First-principles data

Compound, Symmetry, expt., Functional, Remark, Result
Li2MgBr4, Cmmm, -, r2SCAN+rVV10, -, shear modulus μ 16 GPa; modulus of elasticity 40 GPa
(001)-oriented ErPbH surface, P4/nmm, -, r2SCAN+rVV10, -, surface energy per unit area 0.95 J/m²
(203)-oriented Mn4Al5 surface, C2/m, -, DFT (r2SCAN), -, surface energy per unit area 1.65 J/m²
AlTaO4 (aluminium tantalate), C2/m, -, DFT (r2SCAN), -, shear modulus μ 88 GPa; modulus of elasticity 229 GPa
BeIn2S4, I-42m, -, AFQMC on cohesion (with the RPA's size correction), -, E_coh (AFQMC) 3.88 eV/atom; relative correlation contribution to the cohesive energy 36.4 %
NiGeO2, Pnma, -, hybrid DFT (HSE06), -, total magnetic moment per atom 0.00 μ_B/atom
GdFeAl4, Pmma, -, r2SCAN+DMFT at 600 K with a fixed double counting, -, magnetic-ion contribution to the states at the poorer edge of the DMFT gap (0 if there is no gap or a wide band sets it) 0.00 %
ordered Sr0.5Ca0.5ClF, P4/nmm, -, r2SCAN+rVV10, -, atomic volume 18.1 Å3/atom
ordered AgGa0.5Al0.5Se2, I-4, -, hybrid DFT (HSE06), -, calculated electronic band gap 1.84 eV
Li4Sr3Ge2N6, C2/m, volume = 12.94 Å³/atom (diffraction), DFT (r2SCAN), -, atomic volume 12.9 Å3/atom
Fe7Ni3, P4/mmm, -, DFT (r2SCAN), -, atomic volume 11.5 Å3/atom
Rb2V3O8, P4bm, -, derived from the RPA on the spins' coupling (on r2SCAN+U's orbitals), too small to rank the orders, RPA energy of the ferromagnetic state relative to the most stable antiparallel order 0.0 meV per magnetic atom